Crystal; Symmetry; System; Method; Remark; Electron affinity [eV]; experiment
orthorhombic diantimony triselenide; -; two-dimensional crystal, 1 ML; rev-vdW-DF2; -; 4.6; Sb2Se3 (Pnma): electron affinity 4.15 eV
hexagonal lanthanum oxysulphide; #164; (10-11) surface, 9.3 Å thick layer; DFT (LDA); -; 2.3; -
CaSr2F6; #164; (11-20) surface, 7.9 Å thick layer; DFT (LDA); -; 1.2; -
ordered Ba0.5Sr0.5O; #123; (110) surface, 13.6 Å thick layer; HSE06@PBE; -; 1.0; -
InZnScO4; #160; (11-20) surface, 5.1 Å thick layer; DFT-PBEsol; -; 3.7; -
SnPbTe2; #123; (110) surface, 6.4 Å thick layer; DFT-r2SCAN; -; 3.3; -
yttrium orthotantalate; #119; (100) surface, 6.0 Å thick layer; HSE06@PBE; -; 3.3; -
GaAlO3; R-3; (0001) surface, 4.5 Å film; WC; -; 3.3; -
BiAlS3; P3m1; sheet, 3 layers; r2SCAN+D4; doubtful; 3.4; -
Ca2NI; #166; (11-20) surface, 3.8 Å thick layer; DFT-PBEsol; -; 1.9; -
rock-salt CaTe; Fm-3m; (001) surface, 9.4 Å film; DFT-HSE06; -; 2.5; CaTe (Fm-3m): electron affinity 3.53 eV (temperature dependence of conductivity and thermionic emission)
In2GaP2Sb; P3m1; (11-20) surface, 4.3 Å film; DFT-PBEsol; -; 3.6; -